Computed values

Hf3VTe2 (C2/m) by r2SCAN+rVV10 → net magnetic moment μ 0.0 μB per atom
ScMnSi (P$\bar{6}$2m) by r2SCAN → atomic volume 16 Å^3/atom
NaCrCl$_{3}$ (P2$_{1}$/c) by r2SCAN+rVV10 → mass per unit volume 2.86 g/cm3, cohesive energy (E$_{coh}$) 3.48 eV atom⁻¹
Re<sub>2</sub>Se<sub>3</sub>S (No. 2) by DD-r2SCANH with spin-orbit coupling → offset of the lowest direct gap above the band gap computed with DD-r²SCANH 0.02 eV
Ni$_{2}$ScSbO$_{6}$ (R3) by r2SCAN → formation energy -2.0 eV atom⁻¹
Li4Ba5Cd2S9 (R3m) by r2SCAN+rVV10 → net magnetic moment μ 0.0 μB per atom
Li$_{4}$TeO$_{5}$ (I4/m) by r2SCANh → formation energy -1.9 eV atom⁻¹
ordered LiBr$_{0.2}$Cl$_{0.8}$ (Cmc2$_{1}$) by PBE → net magnetic moment μ 0.0 μB per atom
Mg$_{5}$Ni$_{2}$O$_{8}$ (P4$_{2}$/mmc) by r2SCAN+U → net magnetic moment μ 0.0 μB per atom
Pt$_{4}$B$_{3}$ (R3m) by r2SCAN → net magnetic moment μ 0.0 μB per atom
MnF3 (R-3c) by r2SCAN → net magnetic moment μ 1.0 μB per atom
Ca$_{2}$SiB$_{7}$ (Pnma) by r2SCAN → formation energy -0.5 eV atom⁻¹
CsCa2Nb3O10 (P4/mmm) by HSE06 → calculated electronic band gap 3.0 eV [experiment: CsCa2Nb3O10 (Pna21): band gap 3.65 eV (powder, diffuse reflectance)]
Tl$_{2}$PdSe$_{2}$ (Cmc2$_{1}$) by a Pourbaix diagram (r2SCAN+rVV10, with tabulated energies of ions and oxides) → maximum percentage of non-O, non-H atoms lost to dissolution or gas evolution at pH 7 from −0.7 to 0.7 V 73 %, volume ratio of oxygen-containing solid products to the parent phase at its least stable potential between −0.7 and 0.7 V at pH 7 0.0, highest energy above the Pourbaix hull at pH 7 for potentials from −0.7 to 0.7 V 0.51 eV atom⁻¹
Cs$_{2}$GaSnBr$_{6}$ (R3m) by r2SCAN+rVV10 → formation energy -1.3 eV atom⁻¹
rock-salt ScSb (Fm-3m) by r2SCAN+rVV10 → mass per unit volume 5.50 g/cm3, energy above the convex hull of competing phases -198 meV/atom, cohesive energy (E$_{coh}$) 4.64 eV atom⁻¹, DOS at E$_{F}$ 0.15 per eV per atom [experiment: cohesive energy 774 kJ/mol (heats of formation)]
RbCdAs (P$\bar{6}$m2) by r2SCAN+rVV10 → atomic volume 32 Å^3/atom
C$_{3}$S$_{2}$Cl$_{4}$ (Cmcm) by r2SCAN+rVV10 → formation energy -0.1 eV atom⁻¹
Li$_{5}$NiN$_{2}$ (P6/mmm) by r2SCAN → mass per unit volume 2.33 g/cm3, cohesive energy (E$_{coh}$) 3.17 eV atom⁻¹, DOS at E$_{F}$ 0.29 per eV per atom
LiClO$_{4}$ (I$\bar{4}$2m) by QSGW with the vertex → vertex-corrected QSGW band gap 10.77 eV, lowest direct QP bandgap (QSGW incl. vertex correction) 11.46 eV
Li$_{3}$TaSe$_{4}$ (P$\bar{4}$3m), start: r²SCAN by GW (G₀W₀@r2SCAN) → calculated electronic band gap 4.6 eV
Rb$_{2}$CaH$_{4}$ (I4/mmm) by r2SCAN → net magnetic moment μ 0.0 μB per atom
MgNi$_{2}$Sb (Fm$\bar{3}$m) by PBE → mass per unit volume 7.40 g/cm3, energy above the convex hull of competing phases 79 meV/atom, cohesive energy (E$_{coh}$) 3.65 eV atom⁻¹, DOS at E$_{F}$ 0.45 per eV per atom
Na$_{4}$TeO$_{5}$ (P$\bar{1}$) by PBE → net magnetic moment μ 0.0 μB per atom
MgPb$_{2}$As$_{2}$ (R$\bar{3}$m) by r2SCAN+rVV10 → formation energy -0.3 eV atom⁻¹
V3As4O15 (Cm) by a learned potential, harmonic, on a structure that the potential relaxed and DFT didn't → frequency of the softest zone-centre optic mode with a machine-learning interatomic potential (negative when imaginary) 92 cm⁻¹, maximum phonon frequency at Γ from a machine-learned interatomic potential (no NAC) 1053 cm⁻¹, minimum phonon frequency over cell-doubling q-points with a machine-learned interatomic potential (negative values denote imaginary frequencies) 31 cm⁻¹, most negative phonon frequency (MLIP, 0 if no imaginary modes) 0 cm⁻¹, highest phonon frequency from a machine-learned interatomic potential 1068 cm⁻¹, average vibrational frequency calculated with a machine-learned force field 438 cm⁻¹
Mg$_{6}$CoNi$_{2}$ (C222) by PBE → formation energy -0.1 eV atom⁻¹
beta-ferrous molybdate (No. 12) by r2SCAN+U → net magnetic moment μ 0.0 μB per atom
NiBeP (Pnma) by r2SCAN → bulk modulus K 151 GPa
ScZrTi$_{2}$N$_{5}$ (Cm) by PBEsol → net magnetic moment μ 0.0 μB per atom
SeO$_{2}$ (P2$_{1}$/m) by r2SCAN+rVV10 → net magnetic moment μ 0.0 μB per atom
Be$_{2}$AlVN$_{4}$ (Pc) by r2SCAN → net magnetic moment μ 0.0 μB per atom